TiO2(001) surface in Pnma, 18.1 Å thin film; GGA-PBE; ionization potential (IP) 6.59 eV; vs observed: TiO2 (P42/mnm): ionisation energy 7.36 eV (single crystal, (001) face, photoelectron spectroscopy)
hexagonal Pd2Si(10-10) surface, 16.7 Å thin film; DFT-LDA; γ_surf 1.88 J/m^2
HfGe2N4 in Fd-3m; GGA-PBE; hole effective mass (harmonic mean over directions) 0.884 m_0; mixing enthalpy with respect to Fd-3m Ge3N4 and Fd-3m Hf3N4 152.4 meV atom⁻¹
AlGa2In2P5(11-20) surface in R3m, 8.0 Å thin film; DFT-LDA; E_vac − E_CBM 4.29 eV
Zn3SSeTe(010) surface in Cm, 8.2 Å thin film; DFT-LDA; computed minimum direct band gap 1.862 eV
Bi2Se in P-3m1, neutral Bi vacancy (site 2 of 4), 36-atom cell; DFT-LDA (remark: doubtful); N(E) within ~0.4 eV of E_F 0.455 states/eV per atom
Pt2Mo-type Ni2V(001) surface in Immm, 3.8 Å thin film; DFT-LDA (remark: doubtful: it includes the strain energy of another functional's geometry); γ_surf 3.39 J/m^2
ordered Sc0.5Ga0.5N(11-20) surface in R-3m, 7.8 Å thin film; DFT-LDA (remark: doubtful: it includes the strain energy of another functional's geometry); γ_surf 2.58 J/m^2
GaAl3In2Sc2O12 in R3; GGA-PBE; density 5.218 g/cm³; mean nearest-neighbor separation 1.952 angstrom; unit-cell edge length a 5.180 angstrom; c-axis length 27.21 angstrom; mean Al–neighbor distance (6 nearest neighbors) 1.961 angstrom; mean Ga–neighbor distance (6 nearest neighbors) 2.034 angstrom
ZnMnO2 in P1; HSE; computed max. energy gap near E_F 1.893 eV; computed gap between the highest occupied and lowest unoccupied levels 1.893 eV; highest spin magnetic moment among all atomic sites 4.014 μB
ordered W0.5Mo0.5O2 in Cm; CHGNet 0.3.0+D3(BJ) (machine-learned potential); Hill-averaged shear modulus G_H 12.84 GPa; Young's modulus E in the Hill approximation 35.86 GPa; Poisson's ratio (Voigt–Reuss–Hill average) 0.397
Al2MgH8, atomically thin sheet; SCAN; E_vac − E_CBM 2.88 eV